Computed values

Compound & Space group & System & Functional & Remark & Result & experiment \\
\hline
hexagonal MgCd$_2$S$_3$ & P6$_3$mc & at 6 GPa & PBE & - & mean atomic volume 22.9 Å^3/atom & - \\
monoclinic WMoS$_2$Se$_2$ & Pm & - & r2SCAN & - & orientationally averaged effective hole mass (harmonic average) 0.724 m₀ & - \\
monoclinic LaBi$_3$O$_8$ & Cm & biaxially strained by +4.5% in the (100) plane & r2SCAN & - & maximum distance from La to its first-shell neighbors 2.766 Å; strain along the (100) plane normal -2.820 % & - \\
orthorhombic KScHf$_2$O$_6$ & Amm2 & - & PBE & doubtful & electron effective mass m* 2.11 m₀ & - \\
monoclinic Sc$_5$InN$_6$ & C2/m & ε$_{biax}$ = +1.6% in the (001) plane, all other strains zero & PBE & - & mean nearest-neighbour (NN) spacing 2.259 Å; shortest N–neighbor distance in the first coordination shell 2.225 Å; maximum distance from N to its first-shell neighbors 2.368 Å & - \\
orthorhombic W$_2$MoReTe$_8$ & Pmm2 & - & LDA & - & mean atomic volume 24.1 Å^3/atom & - \\
tetragonal AuBiZr$_2$O$_6$ & P4/mmm & at 3 GPa & PBEsol & - & change in cell volume -1.722 % & - \\
wurtzite AlN & P63mc & -1.6% biaxial strain in the (10-10) plane & PBEsol & - & minimum optical phonon frequency ω$_{min}$ at the Γ point (imaginary modes negative) 234.6 cm⁻¹; mean electronic dielectric constant ε$_∞$ 4.527 & unstrained AlN (P63mc): electronic permittivity 4.6 \\
tetragonal CsPb$_2$Cl$_5$ & - & - & PBE0 & - & calculated bandgap 5.52 eV & optical gap 4.27 eV (from a direct Tauc plot, at an unstated temperature, by optical absorption, on a thin single-crystal plate) \\
cubic perovskite barium titanate & - & biaxially strained by -1.5% in the (110) plane & rigid-ion Morse (force field) & - & total energy per atom referenced to zero strain 6.463 meV/atom; average of the two in-plane principal stresses (tension taken as positive) -5.504 GPa & - \\
orthorhombic Pb$_3$Zr$_2$TiO$_9$ & Amm2 & biaxially strained by -4.5% in the (100) plane & r²SCAN+rVV10 & - & electron effective mass m* 0.30 m₀ & - \\
orthorhombic CdHgSSe & Pmm2 & biaxially strained by +1.2% in the (001) plane & r2SCAN & - & lattice parameter a 4.326 Å; unit cell dimension b 4.331 Å; unit-cell edge length c 5.903 Å; ρ 6.366 g cm⁻³; mean nearest-neighbour (NN) spacing 2.594 Å; shortest S–neighbor distance in the first coordination shell 2.566 Å & - \\
rock-salt silver bromide & Fm$\bar{3}$m & NaCl-type starting structure & PET-OMAD-S (machine-learned potential) & - & polycrystalline longitudinal sound velocity 3.045 km s⁻¹; isotropic aggregate V$_S$ 1.172 km s⁻¹; Debye temperature derived from elastic moduli 139.4 K & longitudinal speed of sound 2.9 km/s, Debye temperature 140 K (calorimetric) \\
trigonal InAlN$_2$ & P3m1 & - & HSE06@PBE & - & calculated minimum direct band gap 1.665 eV & Al0.5In0.5N (alloy, wurtzite, P63mc): optical gap 2.56 eV (film, sputtered on sapphire, degenerate n-type 10^20-10^21 cm-3, Burstein-Moss shifted) \\
rhombohedral sodium hexafluorophosphate (NaPF$_6$) & R$\bar{3}$ & - & PBEsol & - & K$_0$ 9 GPa & - \\
cubic Eu$_3$Pt$_4$In$_4$ & I$\bar{4}$3m & at the lattice parameters of Eu$_3$Ni$_4$In$_4$ & PBEsol & - & magnetic moment 1.88 Bohr magnetons per atom & - \\